Calculated properties

[DFT-HSE06] CdPbZr₆ (P4/mmm), 1 + 1 superlattice: calculated E_gap = 0.00 eV
[MS0] BiNb₂O₈Sb (Cm), 2 + 2 superlattice: calculated E_gap = 2.34 eV
[HSEsol] hexagonal delafossite CuO₂Sc: calculated E_gap = 3.64 eV [lab value: CuO2Sc (phase not stated): optical gap = 3.3 eV]
[DFT-HSE06] Li2Lu2Pd2SiGe (P3m1), 3 + 3 superlattice: calculated E_gap = 0.60 eV
[DFT-r2SCAN] CoNiAu2Cu2In2 (Pmmm), 2 + 2 superlattice (remark: not the ground state): calculated E_gap = 0.00 eV
[BEEF-vdW] AlOTi₂ (P6₃/mmc): calculated E_gap = 0.00 eV
[PBEsol+SOC] MnCo2Ge (Fm-3m): calculated E_gap = 0.00 eV [lab value: band gap = 0 eV (L21 Heusler, metallic, no gap)]
[DFT (LDA)] AsIn₂P (P4/mmm), 1 + 1 superlattice: calculated E_gap = 0.00 eV
[DFT-HSE06] CsAuTe (Cmcm): calculated E_gap = 2.49 eV
[DFT-PBEsol] IrNi₂Sc₄Zn (R3̄m): calculated E_gap = 0.00 eV
[rev-vdW-DF2] InSb₂Te₄, two-dimensional structure: calculated E_gap = 0.00 eV
[DFT-HSE06] bct Sn (I4/mmm): calculated E_gap = 0.00 eV [lab value: Sn (α, Fd-3m): band gap = 0.0 eV (300 K)]
[r²SCAN0] Mg₂PbSe₂SnTe₂ (P3m1), 2 + 2 superlattice: calculated E_gap = 2.15 eV
[vdW-DF2] NiTe, two-dimensional structure, two layers, parallel, Te over Ni: calculated E_gap = 0.00 eV
[DFT-PBEsol] MnMo₂O₈Zn (P2), 1 + 1 superlattice: calculated E_gap = 0.27 eV
[vdW-DF3-opt1] SiGe (P21), 2 + 2 superlattice: calculated E_gap = 0.46 eV [lab value: Si0.5Ge0.5 (alloy, amorphous): optical gap = 1.43 eV (film, hydrogenated a-Si,Ge:H, about 50 at.% Ge, magnetron sputtered, Tauc plot)]